DFT results

## CuGaO2 (space group Cmc21, No. 36), +4.5% biaxial strain parallel to (010), zero out-of-plane strain
r2SCAN+rVV10 results
density of states N(E) averaged over approximately EF ± 0.2 eV: 0.363 states/eV per atom

## ε-Fe2N-type W2C, (0001) biaxial strain, ε = -2.25%
r²SCAN results
density of states N(E) averaged over approximately EF ± 0.2 eV: 0.570 states/eV per atom
E_strain: 20.35 meV atom⁻¹
average of the two in-plane principal stresses (tension taken as positive): -10.85 GPa

## PbTiO3 (space group Pm-3m, No. 221), fixed PbHfO3 cell
LDA results
calculated lowest direct band-gap energy E_dir: 1.698 eV

## Mg2HgS3 (space group P3m1, No. 156)
PBE results
electron band mass: 0.16 m₀

## Ba3WO6 (space group R-3)
PBE0@PBE results
calculated band-gap energy: 5.44 eV

## TaCoCu (space group Cmcm, No. 63)
EAM (force field) results
remark: without LO-TO splitting
highest Γ-point phonon frequency: 390 cm-1

## rock-salt ScN (space group Fm-3m)
MACE-MPA-0 (machine-learned potential) results
isotropic shear modulus μ (Hill approximation): 163.6 GPa
Hill-averaged Young's modulus: 381.8 GPa
elastic stiffness c11: 384.1 GPa
elastic stiffness c12: 94.13 GPa
elastic stiffness c44: 177.4 GPa
Voigt-Reuss-Hill Poisson ratio ν_VRH: 0.167

## TiSi2 (space group Fm-3m)
PET-OMat-S (machine-learned potential) results
remark: without LO-TO splitting
highest Γ-point phonon frequency: 308 cm-1

## Ce2RuFeSi2 (space group P-4m2, No. 115)
PBEsol results
maximum atom-resolved spin moment: 0.276 μB

## GaTe, nanosheet
CHGNet 0.3.0 (machine-learned potential) results
average in-plane Young's modulus of the sheet: 15.73 N/m

## ZnSnO3 (space group R32, No. 155), (0001) biaxial strain, ε = -2.4%
PBEsol+D3(BJ) results
calculated band-gap energy: 0.91 eV
expt.: unstrained ZnSnO3 (R-3): optical gap 3.7 eV (at an unstated temperature, by optical absorption)

## AuCu3-type YSn3 (space group Pm-3m)
PBE results
average volume per atom: 26.4 Å^3/atom